Calculations on PuNa5O6 [No. 12] with r2SCAN+U yield a volume of 12.7 Å³/atom. Calculations on Y4O13NH9 [No. 4] with r²SCAN yield a volume of 10.1 Å³/atom. When it is measured, the volume is 10.11 Å³/atom (diffraction). With r2SCAN+rVV10, we obtain for CuGa2Te3I [Cm] a volume of 30.3 Å³/atom. Calculations on CePb2LiS4 [No. 10] with r²SCAN yield a volume of 24.9 Å³/atom. Calculations on Zn6Cu3Pt [No. 11] with r²SCAN yield a volume of 13.2 Å³/atom. Calculations on Hf4InC2P [P-6m2] with r²SCAN yield a volume of 16.4 Å³/atom. Calculations on cubic CuCs2SbCl6 with r2SCAN+rVV10 yield a volume of 27.4 Å³/atom. Calculations on Na3BrCl2 [No. 164] with r²SCAN yield a volume of 23.4 Å³/atom. Calculations on Al4Cu2LaSi [No. 25] with r²SCAN yield a volume of 17.7 Å³/atom. Calculations on NpGaKO5 [No. 15] with r²SCAN yield a volume of 15.5 Å³/atom. Calculations on NpK3Sb2Te6 [No. 12] with r2SCAN+rVV10 yield a volume of 35.7 Å³/atom. Calculations on GaLi3SiO5 [No. 33] with r²SCAN yield a volume of 10.1 Å³/atom. Calculations on Ir2NiCo [No. 12] with r²SCAN yield a volume of 12.8 Å³/atom. Calculations on Au5Fe [No. 189] with r²SCAN yield a volume of 16.9 Å³/atom. With r²SCAN, we obtain for PtAgAu2 [Cmmm] a volume of 16.8 Å³/atom. Calculations on Al4AgTe7 [No. 31] with r2SCAN+rVV10 yield a volume of 35.0 Å³/atom.